DFT results

Task: estimate the PET-MAD-S 1.6+D3(BJ) (machine-learned potential) result for layered lithium cobaltate (remark: doubtful).
Answer: mean lattice thermal conductivity at 300 K 27.89 W/(m K), lattice thermal conductivity across the c axis at 300 K 37.73 W/(m K), lattice thermal conductivity along the c axis at 300 K 8.192 W/(m K) and mean lattice thermal conductivity at 300 K with a single isotope of each element 28.43 W/(m K)
Experiment gives LiCoO2 (R-3m) a thermal conductivity of 4 W/(m K) (polycrystal, 280 K, steady-state).

Q: What does PET-OMat-S (machine-learned potential) give for Al4As3P [P-43m] (remark: doubtful)?
A: The mean lattice thermal conductivity at 300 K is 51.16 W/(m K) and the mean lattice thermal conductivity at 300 K with a single isotope of each element is 51.16 W/(m K).

Q: What does PET-OMAD-S+D3(BJ) (machine-learned potential) give for wurtzite zinc telluride (uniaxial strain ∥ [0001]: +0.8%)?
A: The mean lattice thermal conductivity at 300 K is 17.72 W/(m K), the lattice thermal conductivity across the c axis at 300 K is 16.95 W/(m K), the lattice thermal conductivity along the c axis at 300 K is 19.25 W/(m K) and the mean lattice thermal conductivity at 300 K with a single isotope of each element is 18.54 W/(m K).
In experiments on unstrained ZnTe (F-43m), the thermal conductivity is 0.18 W/(cm K), or 18 W/(m K) (300 K, lattice part) and the thermal conductivity is 18 W/(m K) (300 K).

Task: estimate the PBEsol result for ScAlN2 [P-4m2] (remark: doubtful).
Answer: mean lattice thermal conductivity at 300 K 83.47 W/(m K), lattice thermal conductivity across the c axis at 300 K 96.88 W/(m K), lattice thermal conductivity along the c axis at 300 K 56.64 W/(m K) and mean lattice thermal conductivity at 300 K with a single isotope of each element 83.53 W/(m K)

Q: What does PBEsol give for antifluorite Li2Te [Fm-3m]?
A: The mean lattice thermal conductivity at 300 K is 8.548 W/(m K) and the mean lattice thermal conductivity at 300 K with a single isotope of each element is 9.269 W/(m K).

Q: What does PET-OMat-S (machine-learned potential) give for ordered AlP0.25Sb0.75 [R3m, #160]?
A: The mean lattice thermal conductivity at 300 K is 18.05 W/(m K), the lattice thermal conductivity across the c axis at 300 K is 20.22 W/(m K) and the mean lattice thermal conductivity at 300 K with a single isotope of each element is 18.29 W/(m K).

Task: estimate the PET-OMat-S (machine-learned potential) result for ordered In0.25Al0.75Sb [P-43m, #215].
Answer: mean lattice thermal conductivity at 300 K 16.12 W/(m K) and mean lattice thermal conductivity at 300 K with a single isotope of each element 16.28 W/(m K)

Q: What does PET-OMat-S (machine-learned potential) give for K2PdC2 [P-3m1, #164]?
A: The mean lattice thermal conductivity at 300 K is 5.100 W/(m K), the lattice thermal conductivity across the c axis at 300 K is 1.464 W/(m K), the lattice thermal conductivity along the c axis at 300 K is 12.37 W/(m K) and the mean lattice thermal conductivity at 300 K with a single isotope of each element is 5.224 W/(m K).

Q: What does PET-MAD-S 1.6 (machine-learned potential) give for rock-salt calcium selenide [Fm-3m, #225] ((001) biaxial strain, ε = -3%)?
A: The mean lattice thermal conductivity at 300 K is 18.54 W/(m K), the lattice thermal conductivity across the c axis at 300 K is 21.31 W/(m K), the lattice thermal conductivity along the c axis at 300 K is 13.02 W/(m K) and the mean lattice thermal conductivity at 300 K with a single isotope of each element is 19.93 W/(m K).

Task: estimate the PBEsol result for cubic strontium fluoride [Fm-3m, #225] (remark: doubtful).
Answer: mean lattice thermal conductivity at 300 K 8.672 W/(m K) and mean lattice thermal conductivity at 300 K with a single isotope of each element 8.685 W/(m K)
Experiment gives it a thermal conductivity of 9.035 W/(m K) (300 K).

Task: estimate the PET-OMat-S+D3(BJ) (machine-learned potential) result for ordered AlAs0.5P0.5 [P-4m2, #115] (1/1 SL).
Answer: mean lattice thermal conductivity at 300 K 53.92 W/(m K), lattice thermal conductivity across the c axis at 300 K 56.39 W/(m K), lattice thermal conductivity along the c axis at 300 K 48.98 W/(m K) and mean lattice thermal conductivity at 300 K with a single isotope of each element 53.92 W/(m K)

Task: estimate the PET-OMat-S (machine-learned potential) result for ordered Al0.25In0.75P [P-43m, #215].
Answer: mean lattice thermal conductivity at 300 K 32.55 W/(m K) and mean lattice thermal conductivity at 300 K with a single isotope of each element 32.77 W/(m K)

Task: estimate the PET-MAD-S 1.6+D3(BJ) (machine-learned potential) result for half-Heusler lithium zinc phosphide.
Answer: mean lattice thermal conductivity at 300 K 12.09 W/(m K) and mean lattice thermal conductivity at 300 K with a single isotope of each element 12.50 W/(m K)

Q: What does PBEsol give for cubic gallium(III) phosphide?
A: The mean lattice thermal conductivity at 300 K is 102.3 W/(m K) and the mean lattice thermal conductivity at 300 K with a single isotope of each element is 114.1 W/(m K).
In experiments on it, the thermal conductivity is 0.77 W/(cm K) (300 K, n-type).

Q: What does PET-MAD-S 1.6 (machine-learned potential) give for CdAs2 [I4122] (at 1 GPa)?
A: The mean lattice thermal conductivity at 300 K is 3.176 W/(m K), the lattice thermal conductivity across the c axis at 300 K is 2.497 W/(m K), the lattice thermal conductivity along the c axis at 300 K is 4.534 W/(m K) and the mean lattice thermal conductivity at 300 K with a single isotope of each element is 3.196 W/(m K).

Task: estimate the PET-MAD-S 1.6+D3(BJ) (machine-learned potential) result for Li2Zn2AsP [P-4m2, #115] (2/2 SL).
Answer: mean lattice thermal conductivity at 300 K 7.165 W/(m K), lattice thermal conductivity across the c axis at 300 K 7.563 W/(m K), lattice thermal conductivity along the c axis at 300 K 6.371 W/(m K) and mean lattice thermal conductivity at 300 K with a single isotope of each element 7.298 W/(m K)

Q: What does PET-OMAD-S+D3(BJ) (machine-learned potential) give for hexagonal lanthanum oxysulfide [P-3m1, #164] ((0001) biaxial strain, ε = +1.5%)?
A: The mean lattice thermal conductivity at 300 K is 6.105 W/(m K), the lattice thermal conductivity across the c axis at 300 K is 7.162 W/(m K), the lattice thermal conductivity along the c axis at 300 K is 3.993 W/(m K) and the mean lattice thermal conductivity at 300 K with a single isotope of each element is 6.116 W/(m K).
As measured, unstrained La2O2S (hexagonal, P-3m1) has a thermal conductivity of 0.05 W/(cm K), or 5 W/(m K) (single crystal).

Task: estimate the PET-OMAD-S (machine-learned potential) result for antifluorite lithium sulphide (uniaxial strain ∥ [111]: -2%).
Answer: mean lattice thermal conductivity at 300 K 12.59 W/(m K), lattice thermal conductivity across the c axis at 300 K 12.11 W/(m K), lattice thermal conductivity along the c axis at 300 K 13.54 W/(m K) and mean lattice thermal conductivity at 300 K with a single isotope of each element 13.07 W/(m K)

Task: estimate the PBEsol result for alpha-lithia ((111) biaxial strain, ε = +2.4%) (remark: doubtful).
Answer: mean lattice thermal conductivity at 300 K 15.32 W/(m K), lattice thermal conductivity across the c axis at 300 K 14.24 W/(m K), lattice thermal conductivity along the c axis at 300 K 17.47 W/(m K) and mean lattice thermal conductivity at 300 K with a single isotope of each element 15.66 W/(m K)

Task: estimate the PET-MAD-S 1.6+D3(BJ) (machine-learned potential) result for defect chalcopyrite mercury thiogallate.
Answer: mean lattice thermal conductivity at 300 K 2.459 W/(m K), lattice thermal conductivity across the c axis at 300 K 2.510 W/(m K), lattice thermal conductivity along the c axis at 300 K 2.357 W/(m K) and mean lattice thermal conductivity at 300 K with a single isotope of each element 2.478 W/(m K)

Q: What does PET-MAD-S 1.6+D3(BJ) (machine-learned potential) give for cubic indium(III) phosphide [F-43m, #216]?
A: The mean lattice thermal conductivity at 300 K is 70.53 W/(m K) and the mean lattice thermal conductivity at 300 K with a single isotope of each element is 71.26 W/(m K).
Experimentally, it has a thermal conductivity of 68 W/(m K) (300 K, handbook value).

Task: estimate the PET-OMAD-S (machine-learned potential) result for lanthanum scandate (LaScO3) [P-6m2, #187] (pressurized to 3 GPa).
Answer: mean lattice thermal conductivity at 300 K 8.556 W/(m K), lattice thermal conductivity across the c axis at 300 K 5.771 W/(m K), lattice thermal conductivity along the c axis at 300 K 14.13 W/(m K) and mean lattice thermal conductivity at 300 K with a single isotope of each element 8.559 W/(m K)

Task: estimate the PBEsol result for hawleyite (cadmium(II) sulfide).
Answer: mean lattice thermal conductivity at 300 K 15.65 W/(m K) and mean lattice thermal conductivity at 300 K with a single isotope of each element 16.54 W/(m K)
Experimentally, CdS (P63mc) has a thermal conductivity of 20 W/(m K) (300 K, approximate).

Q: What does PBEsol give for rock-salt lead(II) selenide [Fm-3m, #225]?
A: The mean lattice thermal conductivity at 300 K is 1.996 W/(m K) and the mean lattice thermal conductivity at 300 K with a single isotope of each element is 2.007 W/(m K).
Measurements on PbSe (Fm-3m) find a thermal conductivity of 1.7 W/(m K) (cubic, single crystal, 300 K).